PET-OMat-S (machine-learned potential) run on As₂CuLaNaNi (P6̄m2), +1.6% isotropic strain within the (0001) plane finished: E_strain = 5.473 meV/atom, mean in-plane stress σ_∥ (positive = tensile) = 2.579 GPa
MACE-MPA-0 (machine-learned potential) run on Cs2NaCoC6N6 (Fm-3m), +2.4% biaxial strain in the (001) plane finished: cell volume per atom = 21.7 Å³/atom
HSE06 run on BNi₆Sc₂ (Fm3̄m), +0.8% uniaxial deformation along [110] finished: density of states N(E) averaged over approximately E_F ± 0.2 eV = 0.530 states/eV per atom, E_strain = -1.972 meV/atom, longitudinal stress in uniaxial tension (+) or compression (−) = -1.598 GPa
MACE-MPA-0 (machine-learned potential) run on CsCdAs3O6 (R3) finished: modulus of rigidity (Hill average) = 8.69 GPa, modulus of elasticity (Hill average) = 22.86 GPa, elastic tensor component C11 = 26.12 GPa, elastic tensor component C12 = 15.27 GPa, elastic tensor component C13 = 12.61 GPa, elastic tensor component C33 = 62.08 GPa
PBEsol run on Ga₄In₃P₃Sb₄ (R3m), +1.5% uniaxial deformation along [0001] finished: cell volume per atom = 27.5 Å³/atom
PBEsol run on Al₈Ni₃Rh₃Ru₂ (P4/mmm) finished: bulk elastic modulus = 200 GPa
r2SCAN run on Pt₆SnW (P4/mmm) finished: formation energy = -0.25 eV/atom
r²SCAN+D3(BJ) run on HfSe₆SnTa (Cm), external pressure of 1.5 GPa finished: cell volume per atom = 23.8 Å³/atom
vdW-DF run on CaIn₂Ir (Cmcm) finished: density of states N(E) averaged over approximately E_F ± 0.2 eV = 0.472 states/eV per atom
r2SCAN run on B2 MgY (Pm3̄m) finished: volumetric mass density = 3.386 g/cm³, average distance from each atom to its closest neighbor = 3.304 Å, a-axis length = 3.815 Å, mean distance between the yttrium site and the 8 closest atoms = 3.304 Å [experiment: a = 3.796 Å (experiment quoted from Pearson's Handbook)]
PBEsol+DMFT run on manganese aluminum boride MAB phase, -1.2% isotropic strain within the (100) plane finished: theoretical energy gap = 0.00 eV [experiment: unstrained Mn2AlB2 (Cmmm): band gap = 0 eV (metallic, no gap)]
r2SCAN run on lanthanum yttrium oxide (R3̄), +1.5% isotropic strain within the (112̄0) plane finished: CBM effective mass = 0.61 m0
SevenNet-0 (machine-learned potential) run on GeP₂Zr₆ (P6̄2m) finished: bulk elastic modulus = 133 GPa
WC run on GeInTe₂ (P4/mmm) (remark: doubtful: it includes the strain energy of another functional's geometry) finished: configurational energy (R3̄m ordering taken as zero) = 11.57 meV/atom
MACE-MPA-0 (machine-learned potential) run on Ni₅Pt₃ (I4̄m2) finished: formation energy = -0.07 eV/atom
r2SCAN run on In4Pd6SnPb (C2/m) finished: density of states N(E) averaged over approximately E_F ± 0.4 eV = 0.298 states/eV per atom